Sr4ZrTi3O12 (Pmmm), -0.5% biaxial strain in the (010) plane | rigid-ion Morse (force field) | volume per atom: 12.6 Å³ per atom
MgTi$_2$O$_4$ spinel (Fd$\bar{3}$m, no. 227) | GFN1-xTB (tight binding) | volume per atom: 9.2 Å³ per atom
monoclinic Ca1 Hf1 O8 Ta2 (P2, no. 3), -0.8% uniaxial strain along [001] | optB88-vdW | volume per atom: 12.5 Å³ per atom
SnGe3S4 (Cmmm) | DFT-PBE | volume per atom: 21.2 Å³ per atom
monoclinic zinc indium selenide (C2, no. 5) | PET-OMAD-S+D3(BJ) (machine-learned potential) | volume per atom: 25.1 Å³ per atom [observed: ZnIn2Se4 (I-4): volume 26.60 Å³/atom (diffraction)]
monoclinic As2 S1 Te2 (C2/m, no. 12) | DFT (LDA) | volume per atom: 24.6 Å³ per atom
cubic potassium hexabromoosmate(IV) (Fm$\bar{3}$m, no. 225) | DFT-PBEsol | volume per atom: 29.5 Å³ per atom [observed: volume 30.35 Å³/atom (diffraction)]
tetragonal Cd4 O4 Sb1 Y1 (P4/mmm, no. 123), at 2.5 GPa | DFT-PBE | volume per atom: 17.9 Å³ per atom
hexagonal gallium(II) selenide (P$\bar{6}$m2, no. 187), +2.4% uniaxial strain along [11-20] | PBE+D3(BJ) | volume per atom: 24.7 Å³ per atom [observed: unstrained GaSe (P-6m2): volume 24.14 Å³/atom (diffraction)]
orthorhombic Ge1 Mo1 Si1 (Cmmm, no. 65), +2.4% uniaxial strain along [001] | DFT-PBE | volume per atom: 14.7 Å³ per atom
kesterite-type copper nickel tin sulfide, -1.5% biaxial strain in the (001) plane | SevenNet-l3i5 (machine-learned potential) | volume per atom: 19.3 Å³ per atom
stannite copper zinc tin sulfide | DFT-PBEsol | volume per atom: 19.4 Å³ per atom [observed: Cu2ZnSnS4 (I-4): volume 20.02 Å³/atom (293 K, diffraction)]